Within HSE, BaYFe2O5 in Pmma is found to have a calculated minimum direct band gap of 2.04 eV.

The (001) surface of Co3Ge4 in C2/m was studied in r²SCAN, where its surface energy equals 1.32 J/m2.

Ca5Ga2As6 in Pbam was studied in HSE, where its calculated minimum direct band gap equals 0.70 eV and its calculated energy gap including spin-orbit interaction equals 0.69 eV.

Within r²SCAN, TaBe3 in R-3m is found to have a mean E_vac for a set of vacancies of 2.01 eV.

The (001) surface of Pr3SiS2 in Immm was studied in r2SCAN+rVV10, where its surface energy equals 1.07 J/m2.

Within r²SCAN, LiCoGe in P4/nmm is found to have a ρ of 5.25 g/cm3, an energy of cohesion of 3.62 eV/atom and a DOS at E_F of 0.277 per eV per atom.

ordered CdSe0.25S0.75 in Pmn2_1 was studied in DD-RSH-CAM with spin-orbit coupling, where its calculated excess of the smallest direct bandgap over the fundamental bandgap at the DD-RSH-CAM level equals 0.00 eV.

Pt15AgB16 in Cm was studied in LDA, where its ρ equals 14.83 g/cm3, its formation energy with respect to competing phases equals 44 meV atom⁻¹ and its DOS at E_F equals 0.15 per eV per atom.

The (001) surface of ScMg2Ni in I4/mmm was studied in BEEF-vdW, on RPBE's structures, where its adsorption energy ΔE_H calculated with the BEEF-vdW functional equals -0.42 eV, its adsorption energy ΔE_S calculated with the BEEF-vdW functional equals -3.20 eV and its BEEF-vdW adsorption energy of H relative to that of S equals 2.78 eV.

Within r2SCAN+D4, Nb2Te in P2_1/m is found to have a K_0 of 85 GPa.

Within a hydrogen-like model (on r2SCAN+rVV10's band mass), F_i in zinc-blende InAs in F-43m (remark: a hydrogen-like estimate) is found to have an acceptor charge transition level referenced to the VBM of 0.02 eV and a depth of the deepest CTL from the closest band edge of 0.02 eV.

NbGaGe in Fdd2 was studied in r²SCAN, where its net spin moment equals 0.00 μB per atom.

Within r²SCAN, Pd7CdAs2 in I4/mmm is found to have a mean atomic volume of 16.4 Å3/atom.

Within r2SCANh, Cu4Al4(TeO4)(SO4)7 in Cm is found to have a formation energy from the elements of -1.65 eV/atom.

Ca3Al2O6 in R-3 was studied in HSE, where its calculated E_gap equals 4.91 eV.

Within HSE, Ca3GeO in Pnma is found to have a calculated minimum direct band gap of 0.65 eV, a calculated energy gap including spin-orbit interaction of 0.60 eV, a ρ of 3.30 g/cm3 and a formation energy with respect to competing phases of -14 meV atom⁻¹. In experiments on Ca3GeO (Imma), the band gap is 0.8 eV (powder, diffuse reflectance) and the optical gap is 0.8 eV (from a Tauc plot for a direct gap, at room temperature, by diffuse reflectance, on a pressed powder).

MnAs2O6 in P-31m was studied in r2SCAN+rVV10, where its formation energy from the elements equals -1.59 eV/atom.

The (110) surface of Heusler LaCu2In was studied in r²SCAN, where its surface energy equals 1.04 J/m2.

The (20-1) surface of Ga4SiO8 in C2/m was studied in r²SCAN, where its E_vac − E_VBM equals 8.23 eV.

Within the study of adsorption in HSE06 (starting from r2SCAN's structures), the (10-12) surface of Mg2CdO3 in P-3m1 (remark: at this coverage) is found to have a ΔE_H* (HSE06) of 0.36 eV.

Within r²SCAN, ZnBe3Se4 in I-42m is found to have a ρ of 4.59 g/cm3, a formation energy with respect to competing phases of 15 meV atom⁻¹ and an energy of cohesion of 3.77 eV/atom.

Within r2SCAN+rVV10, Ga3AlSb4 in P-43m is found to have a formation energy from the elements of -0.21 eV/atom.

Within r2SCAN+rVV10, the (11-2) surface of ordered Hf0.5Ti2.5N2 in C2/m is found to have a surface energy of 2.01 J/m2.

Within r²SCAN, the (001) surface of Sr16RuSi7O32 in P1 is found to have a surface energy of 0.97 J/m2.